Calculated properties

[r²SCAN+D4] LiOH (P4/nmm): calculated min. direct gap = 4.918 eV
[LDA] ZnMgO2 (R3m): formation energy = -2.30 eV atom⁻¹
[PBEsol] Mg2Zn2S3Se (P3m1), -1.6% biaxial strain in the (0001) plane: atomic volume = 21.2 Å³/atom
[PBEsol] Ta3W3N4 (P4mm): formation energy = -0.81 eV atom⁻¹
[PBEsol] Al2GaInSe6 (R3), -1% axial strain in the [11-20] direction (remark: doubtful: the gap is so narrow that the bands may be inverted): me* = 0.05 m₀
[PET-OMat-S (machine-learned potential)] Ga8Ru4Gd (I4/mmm): Hill shear modulus = 57.44 GPa, Young's modulus (Voigt–Reuss–Hill average) = 149.9 GPa, elastic constant C11 = 213.8 GPa, elastic constant C12 = 83.22 GPa, elastic constant C13 = 91.94 GPa, elastic constant C33 = 192.3 GPa
[PET-MAD-S 1.6 (machine-learned potential)] AlGaSb2 (R3m), (0001) in-plane biaxial strain of +1.5%, no out-of-plane cell relaxation: strain energy = 4.856 meV/atom, average in-plane stress (σxx + σyy)/2 (tensile > 0) = 1.720 GPa
[vdW-DF-cx] RuSrO3 (I4/mcm): total magnetic moment per atom = 0.32 Bohr magnetons per atom [measured: RuSrO3 (Pnma): saturation moment per atom = 0.32 μB]
[rigid-ion Morse (force field)] TiCaO3 (Imma): atomic volume = 11.3 Å³/atom [measured: TiCaO3 (Pnma): volume = 11.17 Å³/atom (298 K, diffraction)]
[PET-OMAD-S+D3(BJ) (machine-learned potential)] Zr3Si3N8 (P-6): formation energy = -1.25 eV atom⁻¹
[PBE] rocksalt ScN: polycrystalline longitudinal sound velocity = 9.771 km s⁻¹, transverse sound velocity vt of the polycrystalline aggregate = 6.041 km s⁻¹, Debye temperature (elastic) = 878.1 K [measured: Debye temperature = 721 K]
[r²SCAN+rVV10] chalcopyrite AlAgSe2: calculated min. direct gap = 1.579 eV [measured: band gap = 2.55 eV (chalcopyrite)]
[EAM (force field)] CsCl-type FeTi: atomic volume = 14.1 Å³/atom [measured: volume = 13.18 Å³/atom (diffraction)]
[PBEsol] VTiO4 (Pmn2_1), (001) biaxial strain, ε = +1.5%: total magnetic moment per atom = 0.17 Bohr magnetons per atom
[PET-OMat-S (machine-learned potential)] FeAgK2H6 (P4/mmm) (remark: without LO-TO splitting): highest Γ-point phonon frequency = 1578 cm^-1
[optB88-vdW] Hf3ZrO8 (P-4m2), cell parameters taken from ZrTi3O8: me* = 0.57 m₀
[MACE-MPA-0 (machine-learned potential)] PtIrO4 (Cmmm), -2% axial strain in the [100] direction: atomic volume = 11.1 Å³/atom
[PBEsol] CoBaS2 (P4/nmm): crystal density = 5.352 g/cm3, average nearest-neighbor distance ⟨dNN⟩ = 2.450 Å, lattice parameter a = 4.299 Å, lattice constant c = 8.741 Å, mean distance d_avg of the 5 nearest atoms from the Co site = 2.269 Å [measured: a = 4.568, c = 8.942 Å (diffraction)]
[r²SCAN] NbC (F-43m), +1.5% axial strain in the [111] direction: atomic volume = 14.4 Å³/atom [measured: unstrained NbC (Fm-3m): volume = 11.16 Å³/atom (diffraction)]
[MACE-MPA-0 (machine-learned potential)] Nb2LiRbO6 (R3): atomic volume = 17.0 Å³/atom
[PET-MAD-S 1.6+D3(BJ) (machine-learned potential)] GaInSSe (P-6m2), (0001) biaxial strain, ε = -1%: atomic volume = 24.7 Å³/atom
[PBE] BiGa4As2Sb (Pmm2) (remark: doubtful): N(E) within ~0.2 eV of EF = 0.024 states/eV per atom
[PBE+U] Ca2Cu2VO5 (Cmmm): lattice parameter a = 4.031 Å, b-axis length = 19.28 Å, lattice constant c = 3.273 Å
[PBEsol+SOC] ScKF4 (I-4m2): calculated min. direct gap = 6.051 eV
[r²SCAN] antiperovskite Ca3PbO (Pm-3m), +2% uniaxial strain along [110], other dimensions held (remark: without LO-TO splitting): highest Γ-point phonon frequency = 293 cm^-1
[PBE] ZrZnTl2S4 (C2/m), (001) in-plane biaxial strain of +3%, no out-of-plane cell relaxation: direction-averaged hole mass mh (harmonic mean) = 0.667 m₀, strain energy = 10.71 meV/atom, average in-plane stress (σxx + σyy)/2 (tensile > 0) = 2.193 GPa
[HSE06] 4H-SiC (P63mc): calculated electronic band gap = 3.20 eV [measured: band gap = 3.25 eV (4H, indirect)]
[PBEsol] InBN2 (P3m1) (remark: without LO-TO splitting): highest Γ-point phonon frequency = 1136 cm^-1
[AM05] InSc5N6 (Cmmm) (remark: doubtful: the gap is so narrow that the bands may be inverted): me* = 0.25 m₀
[PBEsol] SmRu3Si2 (P6/mmm): total magnetic moment per atom = 0.80 Bohr magnetons per atom
[PBE] Ga2AlN3 (Cmc2_1), ε = +3.6% along [010], all other strain components zero: calculated electronic band gap = 2.38 eV [measured: Ga2AlN3 (alloy, P63mc): band gap = 4.09 eV (film, photoluminescence peak)]
[SevenNet-0 (machine-learned potential)] baddeleyite-type TiO2 (P2_1/c): atomic volume = 9.9 Å³/atom [measured: volume = 8.68 Å³/atom (diffraction)]